SnGeO₂ (P4/nmm, no. 129), neutral V_Ge defect, 32-atom cell, from the pure elements / LDA / formation enthalpy: 1.12 eV
Fe2CoNi (P4/mmm), (110) surface, 4.1 Å film / WC / electronic density of states near the Fermi level (within about 0.2 eV): 0.729 states/eV per atom / spin polarization near the Fermi level: -60.43 % / maximum site-projected spin moment: 2.985 μB
rutile-type SiO₂(100) surface, 8.4 Å film / vdW-DF-cx (remark: doubtful: it includes the strain energy of another functional's geometry) / E_surf: 1.57 J m⁻²; vs lab value: SiO2 (phase not stated): mean surface energy = 0.2577 J/m² (powder, filler surface in air, sum of dispersion and polar components, gravimetric wetting measurement)
orthorhombic PtSi (Pnma), (001) surface, 5.9 Å film / PW91 (remark: doubtful: it includes the strain energy of another functional's geometry) / E_surf: 1.47 J m⁻²
strontium copper arsenide (SrCu₂As₂) (P-3m1, no. 164), S_As defect, 8.33% S / LDA / electronic density of states near the Fermi level (within about 0.4 eV): 0.622 states/eV per atom
GeSiCSn (P3m1), neutral Si vacancy (next to 1 C), 32-atom cell / r2SCAN+D3(BJ) (remark: doubtful) / total spin moment per cell: 0.428 μB / maximum site-projected spin moment: 0.383 μB
hafnium zirconium titanium sulfide (Hf₂ZrTi₂S₁₀) (C2, no. 5), 2D slab, 1 layer / PBE+D3(BJ) / cleavage energy: 0.44 J m⁻²
cobalt nickel silicide (CoNiSi₄) (R-3m, no. 166) / PBEsol / volume: 12.7 Å^3/atom
4H-SnS₂, 2D slab, 1 layer / r2SCAN+D3(BJ) / calculated VBM–CBM gap: 1.90 eV; vs lab value: bulk SnS2 (4-layer polytype, P63mc): band gap = 2.22 eV (optical absorption)
WMo7N8 (P2/m) / PET-OMAD-S (machine-learned potential) / Hill shear modulus: 182.0 GPa / aggregate Young's modulus Y (VRH): 464.9 GPa / Poisson's ratio (Voigt–Reuss–Hill average): 0.277
cesium silver sulfide (CsAg₃S₂) (C2/m, no. 12), (100) surface, 21.9 Å film / PBE+D4 (remark: doubtful: it includes the strain energy of another functional's geometry) / E_surf: 0.65 J m⁻²
Mg₃Zn₃S₅Se (P3m1, no. 156), Sb_Zn defect (site 1 of 3), 1 in 12 / PBEsol (remark: doubtful: the moment doesn't fit the electron count, so bands are partly filled on this k-mesh) / total spin moment per cell: 0.778 μB / maximum site-projected spin moment: 0.183 μB
Al₆P₄AsSb (Cm, no. 8), Si_P defect (site 2 of 4), 1 in 12 / PBE (remark: doubtful: it includes the strain energy of another functional's geometry) / substitution energy E_sub: 2.11 eV
alpha-ZnCl₂, Au_Zn defect, 1 in 10 / PBE0@PBE / calculated energy of the lowest unoccupied state relative to the highest occupied state: 2.241 eV / total spin moment per cell: 1 μB / maximum site-projected spin moment: 0.417 μB
cuprite-type Ag₂O(111) surface, 8.0 Å film / r2SCAN / E_surf: 0.66 J m⁻²
zinc-blende SiSn / LDA / longitudinal wave speed cL in a polycrystal: 5.054 km/s / polycrystalline shear wave velocity: 2.950 km/s / Debye temperature ΘD from the average sound velocity: 326.3 K
SrCaZr2Al8 (Cm) / LDA / electronic density of states near the Fermi level (within about 0.4 eV): 0.484 states/eV per atom
intermetallic Rb₄Au₇Sn₂ (R-3m, no. 166), Cs_Rb defect (17-fold site), 1 in 8 / PBE / substitution energy E_sub: -0.04 eV
calcium copper oxide (Ca₂CuO₃) (Immm, no. 71), (001) surface, 12.0 Å film / PBEsol / WF: 2.75 eV
orthorhombic LiMgN(001) surface, 7.5 Å film / PBE (remark: doubtful: it includes the strain energy of another functional's geometry) / E_surf: 1.85 J m⁻²
sodium lithium molybdenum oxide (NaLiMo₂O₆) (R32, no. 155) / PBE / electronic density of states near the Fermi level (within about 0.4 eV): 0.245 states/eV per atom
AlInPAs (I2₁2₁2₁, no. 24) / r2SCAN / calculated VBM–CBM gap: 1.74 eV
titanium nickel silicide (TiNiSi₂) (P4/mmm, no. 123), neutral V_Si defect (site 2 of 2), 32-atom cell / LDA / electronic density of states near the Fermi level (within about 0.4 eV): 0.542 states/eV per atom
Ge₃Si₃N₈ (Pm, no. 6), S_N defect (site 7 of 8), 1 in 16 / r2SCAN+rVV10 (remark: doubtful: it includes the strain energy of another functional's geometry) / substitution energy E_sub: 4.20 eV